NiAl2 in P-3m1, -2.4% [0001] uniaxial strain, lateral dimensions fixed
functional: EAM (force field)
E_strain: 6.912 meV atom⁻¹
tension-positive uniaxial stress: -7.136 GPa

orthorhombic LaTaO4, shear strain of +3% between the [100] and [010] directions
functional: DFT (PBEsol)
E_strain: 2.041 meV atom⁻¹
τ: 1.600 GPa

CuInSe2 in P3m1
functional: DFT-LDA
softest optical mode frequency at q = 0 (negative if unstable): 28.17 cm⁻¹

Cu2AsF in P-4m2
functional: SevenNet-0 (machine-learned potential)
remark: doubtful: it relaxed to a cell whose proportions differ from the given one's by over 8%
volume: 14 Å³/atom

RbLaSn2O6 in P4/mmm
functional: DFT (PBE)
remark: doubtful
directional harmonic mean hole mass ⟨1/mh*⟩⁻¹: 1.998 m₀

K2AgFeH6 in P4/mmm
functional: PET-OMat-S (machine-learned potential)
softest optical mode frequency at q = 0 (negative if unstable): 66.53 cm⁻¹

CGeSi4 in P3m1
functional: DFT (PBE)
remark: doubtful
N(E) within ~0.2 eV of EF: 0.107 states/eV per atom

CaSnO3 in R3m
functional: MACE-MPA-0+D3(BJ) (machine-learned potential)
energy relative to the Pm-3m phase: -22.92 meV atom⁻¹

ordered Hf0.5Ti0.5O2 in I-4m2
functional: MACE-MPA-0 (machine-learned potential)
E_f: -3.5 eV atom⁻¹
expt.: HfTiO4 (orthorhombic alpha-PbO2 type, disordered, Pbcn): formation enthalpy -2034 kJ/mol, or -3.513 eV/atom (powder, 298 K, oxide-melt solution calorimetry with tabulated oxide enthalpies)

Nb5MoC3N3 in P3m1, -0.75% isotropic strain within the (0001) plane
functional: r2SCAN meta-GGA
N(E) within ~0.4 eV of EF: 0.397 states/eV per atom
E_strain: 2.716 meV atom⁻¹
avg. in-plane stress (+ = tension): -5.244 GPa

PtFe5 in Cmmm
functional: EAM (force field)
bulk elastic modulus: 223 GPa

Pb2HfSnO6 in I4mm
functional: SevenNet-0 (machine-learned potential)
remark: without LO-TO splitting
highest Γ-point phonon frequency: 760 cm⁻¹

ordered Mg0.5Zn0.5In2O4 in F-43m
functional: SevenNet-l3i5 (machine-learned potential)
softest optical mode frequency at q = 0 (negative if unstable): 77.78 cm⁻¹

NbWMo2S8 in Pmm2, at 3 GPa
functional: PBE+D3(BJ)
longest S bond length in the first coordination shell: 2.431 angstrom
relative volume variation: -4.498 %

emplectite CuBiS2
functional: PBEsol+U
CBM effective mass: 0.43 m₀

PX-phase PbTiO3, -2.25% isotropic strain within the (110) plane
functional: PBE0
theoretical minimum vertical band gap: 4.494 eV

AuInSn2 in P-3m1
functional: r²SCAN+rVV10
remark: doubtful: it includes the strain energy of another functional's geometry
E_f: 0.0 eV atom⁻¹

YSc2InN4 in I4/mmm, +0.75% uniaxial strain along [100]
functional: revPBE
theoretical E_gap: 0.7 eV

MgZn2S3 in P3m1, +3% isotropic strain within the (0001) plane
functional: PET-OMAD-S+D3(BJ) (machine-learned potential)
volume: 20 Å³/atom

Rh2O3(II)-type In2O3, under uniaxial strain of -3.6% in the [001] direction
functional: r2SCAN meta-GGA
theoretical minimum vertical band gap: 1.607 eV
expt.: unstrained In2O3 (cubic, Ia-3): band gap 2.8 eV (direct)

AlB2-type TaB2 in P6/mmm
functional: MACE-MPA-0 (machine-learned potential)
volume: 9 Å³/atom
expt.: volume 8.81 Å³/atom (diffraction)

InB3N4 in C2/m
functional: rev-vdW-DF2
remark: doubtful: the gap is so narrow that the bands may be crossed or inverted
theoretical minimum vertical band gap: 0.136 eV

LaAuO2 in R-3m
functional: DFT (PBEsol)
volumetric mass density: 7.999 g/cc
a: 3.852 angstrom

ordered PbZr0.5Hf0.5O3 in Amm2
functional: DFT (PBEsol)
E_f: -2.5 eV atom⁻¹

sphalerite-type CdSe, +3% [001] uniaxial strain, lateral dimensions fixed
functional: B3LYP
theoretical E_gap: 1.4 eV
expt.: unstrained CdSe (zincblende, F-43m): band gap 1.7 eV (300 K)

PrNi2Si2 in I4/mmm
functional: RPBE+U
remark: doubtful: the cell isn't fully relaxed
N(E) within ~0.2 eV of EF: 1.406 states/eV per atom
spin polarization around the Fermi energy: 45.09 %
maximum site-projected spin moment: 1.920 μB

ordered In0.5Al1.5O3 in R3
functional: HSE06 hybrid DFT
theoretical E_gap: 5.5 eV

KYOS in Pmm2
functional: GW (G₀W₀@PBE)
theoretical E_gap: 3.2 eV

Fe3Co4Ni2Si3 in P-3m1
functional: MACE-MPA-0 (machine-learned potential)
bulk elastic modulus: 214 GPa

ferroelectric LiNbO3 in R3c, +1.2% biaxial strain in the (11-20) plane
functional: DFT (PBE)
E_strain: 1.910 meV atom⁻¹
avg. in-plane stress (+ = tension): 2.487 GPa

Hf2Zr2C3N in R-3m
functional: LAK
N(E) within ~0.2 eV of EF: 0.135 states/eV per atom

InAl3 in P63/mmc
functional: SCAN
remark: doubtful: it includes the strain energy of another functional's geometry
E_f: 0.1 eV atom⁻¹